* Li6ZnCl8 [Fm-3m]: SevenNet-0 (machine-learned potential) V/N 18.2 A^3/atom
* InBBi2 [R3m], on the lattice of InBSb2: DFT-PBE avg. NN distance rNN 2.474 Å, d_avg (Bi site to first-shell neighbours) 2.434 Å
* ordered NiGe0.25Si0.75 [Pm], (001)-plane biaxial strain: -1.2%: DFT-PBEsol V/N 12.1 A^3/atom
* HfVTiO6 [P3m1], at 10 gigapascals: DFT-r2SCAN DOS near EF (about ±0.2 eV) 0.257 states/eV per atom, spin polarisation in the vicinity of the Fermi level 100 %, largest local spin magnetic moment μ_spin 1.071 Bohr magnetons
* Li2MnInF7 [Imma]: DFT-r2SCAN largest local spin magnetic moment μ_spin 4.600 Bohr magnetons
* MgBe2N2 [P-3m1]: HSE06@PBE calculated VBM–CBM gap 5.44 eV
* B2 RhFe: SevenNet-l3i5 (machine-learned potential) formation energy -0.10 eV atom⁻¹
* perovskite yttrium chromite, (001)-plane biaxial strain: +3%: BLYP (remark: not the ground state) calculated VBM–CBM gap 1.17 eV
* ordered InGa0.5Al0.5Se3 [Cm]: SevenNet-0 (machine-learned potential) formation energy -0.55 eV atom⁻¹
* Cs3V2CrF12 [Amm2]: DFT-PBEsol formation energy -2.85 eV atom⁻¹
* Fe3Au [Pm-3m]: MACE-MPA-0 (machine-learned potential) formation energy 0.14 eV atom⁻¹
* Ba2TiSnO6 [Amm2], +1% uniaxial strain along [001]: DFT-r2SCAN lattice parameter a 8.058 Å, b lattice parameter 5.795 Å, lattice constant c 5.878 Å, theoretical density 6.501 g/cm3, avg. NN distance rNN 2.131 Å, minimum distance from Ba to its nearest neighbors 2.822 Å
* anti-NiAs-type niobium nitride: rSCAN DOS near EF (about ±0.2 eV) 0.285 states/eV per atom
* ordered Si0.5Ge2.5N4 [Pm]: PET-OMAD-S (machine-learned potential) V/N 12.0 A^3/atom
* BAlAsSb [R3m]: DFT-r2SCAN average electron effective mass 0.33 m_e
* ordered AlAs0.25Sb0.75 [I-42m], (001)-plane biaxial strain: -2.4%: DFT-PBEsol (001) out-of-plane strain 2.384 %
* Sb2V2P3Cl3 [Pmm2], at 1.5 gigapascals: DFT-PBEsol lattice parameter a 3.341 Å, b lattice parameter 8.954 Å, lattice constant c 6.938 Å, theoretical density 4.357 g/cm3, avg. NN distance rNN 2.364 Å, minimum distance from Sb to its nearest neighbors 2.634 Å
* Hf3CN2 [P-3m1], +2% uniaxial deformation along [0001]: DFT-r2SCAN DOS near EF (about ±0.2 eV) 0.262 states/eV per atom
* CdZnSeTe [P3m1]: DFT-PBE theoretical density 5.378 g/cm3, avg. NN distance rNN 2.586 Å, lattice parameter a 4.372 Å, lattice constant c 7.169 Å, average nearest-neighbor distance at the 4-coordinate Zn site 2.632 Å
* HfSiSe (hafnium silicon selenide) [P4/nmm], (001)-plane biaxial strain: +2%: PBE+D3(BJ)-ATM+SOC V/N 18.1 A^3/atom; vs measured: unstrained HfSiSe (P4/nmm): volume = 18.27 Å³/atom (diffraction)
* YAlO3 (yttrium orthoaluminate) [R-3c]: DFT (LDA) V/N 9.7 A^3/atom; vs measured: YAlO3 (P63/mmc): volume = 12.34 Å³/atom (diffraction)
* Mg2Cr3FeO8 [C2/m]: PBE+U lattice parameter a 10.36 Å, b lattice parameter 6.017 Å, lattice constant c 6.005 Å, interaxial angle β in the conventional cell 125.3 deg
* AgCrP2Se6, isolated sheet, uniaxial strain of +2.4% in the sheet plane, transverse to the shortest primitive vector: DFT-PBEsol magnetic moment per atom 0.30 Bohr magnetons per atom
* IrSi (iridium monosilicide) [Pm-3m]: DFT-PBEsol formation energy -0.33 eV atom⁻¹; vs measured: IrSi (Pnma): formation enthalpy = -134 kJ/mol (298 K)
* AuCu3-type YSn3: SevenNet-l3i5 (machine-learned potential) (remark: without LO-TO splitting) highest Γ-point phonon frequency 104 1/cm
* NiPt [R-3m], (0001)-plane biaxial strain: -1%: DFT (LDA) magnetic moment per atom 0.48 Bohr magnetons per atom; vs measured: unstrained NiPt (disordered, Fm-3m): saturation moment per atom = 0.25 μB (disordered, vibrating sample magnetometer)
* rocksalt lithium hydride, +3% uniaxial deformation along [110]: MACE-MPA-0 (machine-learned potential) (remark: without LO-TO splitting) highest Γ-point phonon frequency 707 1/cm; vs measured: unstrained LiH (Fm-3m): highest zone-centre phonon = 592 cm⁻¹ (zone-centre TO phonon)
* Cd2SbBr [P3m1], at 4 gigapascals: DFT (LDA) DOS near EF (about ±0.4 eV) 0.209 states/eV per atom
* CoPdSi2 [P21], +3% uniaxial strain along [010], other dimensions held: DFT-PBEsol calculated VBM–CBM gap 0.00 eV
* wolframite-type nickel tungstate, (100)-plane biaxial strain: -1%: PET-OMat-S (machine-learned potential) V/N 11.1 A^3/atom; vs measured: unstrained NiWO4 (P2/c): volume = 10.65 Å³/atom (diffraction)
* In3GaN3As [P3m1], (11-20)-plane biaxial strain: -1%: DFT-PBE V/N 17.6 A^3/atom
* CdSnO2 [P21/m]: optB88-vdW hole effective mass (harmonic mean over directions) 0.948 m_e